crystal  space group  system  theory  remark  result  measured
LiO  C2/m  -  MS2  -  calculated widest band gap in the vicinity of the Fermi level 3.587 eV; calculated gap between the highest occupied and lowest unoccupied levels 3.587 eV  LiO (P63/mmc): optical gap = 3.0 eV (powder, 295 K, UV/Vis diffuse reflectance)
SnInSb  P3m1, no. 156  gallium dopant on a tin site (GaSn), 11.1% Ga  LDA  -  DOS within ~0.4 eV of E_F 0.430 states/eV per atom  -
Al3PtRu2  Cmmm, no. 65  -  PBEsol  -  formation enthalpy -0.86 eV per atom  -
Al2CdZnCu4Te8  Amm2, no. 38  -  LDA  -  DOS within ~0.4 eV of E_F 0.470 states/eV per atom  -
GaPt3Fe (001) surface  C2/c, no. 15  4.4 Å film  r2SCAN  -  magnetic moment 0.86 μ_B/atom  -
Pb5Zn5Se8Te2  P1  As substituting for Se (site 8 of 8), 1 in 16  BEEF-vdW  -  calculated widest band gap in the vicinity of the Fermi level 0.790 eV; calculated gap between the highest occupied and lowest unoccupied levels 0.000 eV  -
Zn6S5Se  C2  (100) surface, 17.2 Å film  HSE06  -  CBM depth below vacuum 3.39 eV  -
WPt2  -  (010) film, about 8 Å thick  MS0  -  work function 5.21 eV  -
SnPd  P63/mmc, no. 194  -  HSE06  -  DOS within ~0.2 eV of E_F 0.394 states/eV per atom; mean Fermi speed 9.748 10⁵ m/s  -
GaAl5Ag12  P-62m, no. 189  -  PBEsol  -  volume per atom 16.1 Å³/atom  -
Zn2CdSTe2 (11-20) surface  P3m1, no. 156  6.4 Å film  r2SCAN  -  VBM depth below vacuum 5.67 eV  -
RuMnNbTi  P4mm, no. 99  -  r2SCAN  -  DOS within ~0.2 eV of E_F 0.287 states/eV per atom  -
Y3C2  P-3m1  -  SG4  -  calculated electronic band gap 0.00 eV  -
Sn3Pt12Sc  P4/mmm, no. 123  neutral antisite scandium on the tin sublattice (ScSn) (site 1 of 2), 32-atom cell, from the pure elements  PBEsol  -  defect formation enthalpy ΔH_f -2.66 eV  -
Heusler AlRh2Mn  -  -  PBEsol+DMFT  -  largest long-lived d-shell local moment in the paramagnetic state 3.842 μ_B; maximum equal-time d-shell moment 3.966 μ_B  -
Pd2Au5Ag  Pbam  neutral Au vacancy (site 2 of 3), 32-atom cell, from the pure elements  HSE06  doubtful: it includes the strain energy of another functional's geometry  defect formation enthalpy ΔH_f 1.16 eV  -
PdSc (010) surface  Cmcm, no. 63  9.8 Å film  PBEsol  -  calculated electronic band gap 0.00 eV  bulk PdSc (CsCl type, Pm-3m): band gap = 0 eV (a metal, no gap)
Co2NiCuAl4  Pmm2  Mn substituting for Co (site 2 of 2), 1 in 8  N12  -  DOS within ~0.4 eV of E_F 0.474 states/eV per atom  -
Sn4Ag9Au3  P3m1, no. 156  -  r2SCAN  -  lattice parameter a 3.070 Å; lattice parameter c 38.27 Å  -
Ni4Co2Ru5Fe3  Amm2, no. 38  -  r2SCAN  doubtful: the cell and its end members may not have kept one structure  mixing energy relative to Fe4CoNi2 and Ru4CoNi2 in the Fmm2 structure 61.96 meV per atom  -
ScRbS2 (11-20) surface  R-3m, no. 166  9.5 Å film  r2SCAN  -  calculated electronic band gap 1.98 eV  -
ZnAg4La  F-43m, no. 216  samarium dopant on a lanthanum site (SmLa), 1 in 4  PBEsol  -  ΔE_sub 0.15 eV  -
InSn5  -  (010) film, about 14 Å thick ({110} on the underlying tetragonal axes), with Pb for the outermost Sn  PBEsol  -  work function 3.69 eV  -
GaFe4Ti5 (101) surface  P4/mmm, no. 123  8.6 Å film  HSE06  -  work function 3.67 eV  -
Gd2RbCsSe4  P2/m, no. 10  -  HISS  -  volume per atom 32.3 Å³/atom  -
Cd2MgSeTe2  C2, no. 5  neutral cadmium interstitial (Cd_{i}), 24-atom cell, from the pure elements  HSE06  doubtful: it includes the strain energy of another functional's geometry  defect formation enthalpy ΔH_f 2.19 eV  -
AlB2N3  P63/mcm  sheet, 1 layer  rVV10  -  CBM depth below vacuum 1.85 eV  -
EuPdP  P63/mmc  (11-20) surface, 4.1 Å film  PBEsol  -  mean distance to the closest neighbouring atom 2.524 Å; separation of the film's two opposite outermost atomic planes 2.104 Å; minimum distance between any two atoms 2.298 Å  -
SiBiSe3  R-3, no. 148  indium dopant on a silicon site (InSi), 1 in 6  HSE06+D3(BJ)  doubtful: it includes the strain energy of another functional's geometry  ΔE_sub 0.94 eV  -
Al2Fe3Si3  P-1, no. 2  -  r2SCAN  -  lattice parameter a 4.561 Å; lattice parameter b 6.270 Å; lattice parameter c 7.393 Å  a = 4.651, b = 6.326, c = 7.499 Å (X-ray diffraction, on the paper's own axes)
GaZn3Ba  I4mm, no. 107  -  HSE12s  -  DOS within ~0.2 eV of E_F 0.488 states/eV per atom  -
calcium pyroniobate  C2/m, no. 12  indium dopant on a calcium site (InCa), 1 in 6  HSE06  -  calculated widest band gap in the vicinity of the Fermi level 4.907 eV; calculated gap between the highest occupied and lowest unoccupied levels 0.000 eV  undoped Ca2Nb2O7 (phase not stated): band gap = 4.3 eV (powder)